{"compound": "CuBiO2 (copper bismuth oxide)", "space_group": "#71", "system": "biaxially strained by -2.25% in the (010) plane", "method": "vdW-DF-C09", "electron band mass [mₑ]": 0.33}
{"compound": "intermetallic CoPt", "space_group": "#221", "method": "LDA", "net magnetization [μB per atom]": 1.06, "experiment": "CoPt (tetragonal, P4/mmm): saturation moment per atom 1.18 μB (low temperature)"}
{"compound": "Y2ScNbO7 (yttrium scandium niobium oxide)", "space_group": "#8", "system": "(010)-plane biaxial strain: +2.4%, cell clamped out of plane", "method": "PBE", "energy relative to the unstrained structure [meV per atom]": 14.17, "avg. in-plane stress (+ = tension) [GPa]": 5.887}
{"compound": "In5PAs4", "space_group": "#119", "system": "biaxially strained by +4.5% in the (001) plane", "method": "PBE", "mean atomic volume [Å3/atom]": 30.1}
{"compound": "SnSSe", "space_group": "#164", "method": "r²SCAN+rVV10", "mean atomic volume [Å3/atom]": 24.7}
{"compound": "HfMoN2 (hafnium molybdenum nitride)", "space_group": "#164", "method": "MACE-MPA-0 (machine-learned potential)", "K_0 [GPa]": 260}
{"compound": "intermetallic Au2Ag3Pd3", "space_group": "#99", "method": "EAM (force field)", "mean atomic volume [Å3/atom]": 16.0}
{"compound": "NbMoN2 (niobium molybdenum nitride)", "space_group": "#164", "system": "-3% axial strain in the [0001] direction", "method": "PBEsol", "DOS near E_F (about ±0.2 eV) [states/eV per atom]": 0.377, "mean Fermi speed [10⁵ m/s]": 6.191, "energy relative to the unstrained structure [meV per atom]": 21.86, "uniaxial stress σ (positive in tension) [GPa]": -22.71}
{"compound": "CdTe (cadmium telluride)", "method": "PBEsol", "K_0 [GPa]": 41, "experiment": "bulk modulus 42.5 GPa (zincblende, ultrasonic)"}
{"compound": "LiBiSe2 (lithium bismuth selenide)", "space_group": "#99", "method": "PBEsol", "crystallographic density D_x [g/cc]": 6.383, "mean nearest-neighbour distance [angstrom]": 2.686, "a-axis length [angstrom]": 4.086, "lattice constant c [angstrom]": 5.826, "average nearest-neighbor distance at the 3-coordinate Bi site [angstrom]": 2.821}
{"compound": "Ag2CeAs2 (silver cerium arsenide)", "space_group": "#164", "system": "biaxially strained by -1.5% in the (10-10) plane", "method": "PET-OMat-S+D3(BJ) (machine-learned potential)", "remark": "without LO-TO splitting", "highest phonon wavenumber at q = 0 (without LO–TO splitting) [cm^-1]": 196}
{"compound": "Sr2CaTi3O9 (strontium calcium titanium oxide)", "space_group": "#65", "method": "LDA", "maximum distance from Ca to its first-shell neighbors [angstrom]": 2.720}
{"compound": "Si4C3Ge", "space_group": "P3m1", "method": "rVV10", "mean atomic volume [Å3/atom]": 13.7}
{"compound": "Ga3PAs2", "space_group": "Imm2", "method": "PET-OMAD-S (machine-learned potential)", "mean atomic volume [Å3/atom]": 21.8}
{"compound": "B2NP", "space_group": "P3m1", "method": "PBEsol", "K_0 [GPa]": 224}
{"compound": "Au6CdZrSe6 (gold cadmium zirconium selenide)", "space_group": "#146", "method": "PBEsol", "mean atomic volume [Å3/atom]": 24.2}
{"compound": "cubic CsSnBr3", "space_group": "#221", "method": "PBEsol", "crystallographic density D_x [g/cc]": 4.218, "mean nearest-neighbour distance [angstrom]": 3.131, "a-axis length [angstrom]": 5.783, "average nearest-neighbor distance at the 2-coordinate Br site [angstrom]": 2.892, "experiment": "a = 5.803 Å (cubic perovskite, 300 K, powder XRD)"}
{"compound": "FeTaO4 (iron tantalum oxide)", "space_group": "#65", "method": "LDA+U", "remark": "not the ground state", "theoretical band gap [eV]": 1.18}
{"compound": "RbK3VO4 (rubidium potassium vanadium oxide)", "space_group": "#2", "method": "r2SCAN", "maximum site-projected spin moment [μB]": 0.910}
{"compound": "Sc2MnS4Cl2", "space_group": "#139", "method": "PBE", "enthalpy of formation [eV atom⁻¹]": -1.27}
{"compound": "zincblende HgSe", "space_group": "#216", "system": "biaxially strained by +1.5% in the (001) plane", "method": "r2SCAN", "lowest ω_opt(Γ) (< 0 if imaginary) [cm^-1]": 108.8}
{"compound": "RbYCuN2 (rubidium yttrium copper nitride)", "space_group": "#115", "method": "SevenNet-0 (machine-learned potential)", "lowest ω_opt(Γ) (< 0 if imaginary) [cm^-1]": -231.5}
{"compound": "La2RuTiO6 (lanthanum ruthenium titanium oxide)", "space_group": "#225", "method": "SevenNet-l3i5 (machine-learned potential)", "arithmetic mean of the Voigt and Reuss shear moduli [GPa]": 30.14, "Young's modulus (Voigt–Reuss–Hill average) [GPa]": 85.90, "elastic constant C11 [GPa]": 306.3, "elastic constant C12 [GPa]": 133.1, "elastic constant C44 [GPa]": 12.07}
{"compound": "InGa2As2Sb", "space_group": "I-4m2", "method": "PET-OMat-S (machine-learned potential)", "arithmetic mean of the Voigt and Reuss shear moduli [GPa]": 28.84, "Young's modulus (Voigt–Reuss–Hill average) [GPa]": 72.44, "elastic constant C11 [GPa]": 92.93, "elastic constant C12 [GPa]": 19.21, "elastic constant C13 [GPa]": 36.19, "elastic constant C33 [GPa]": 75.78}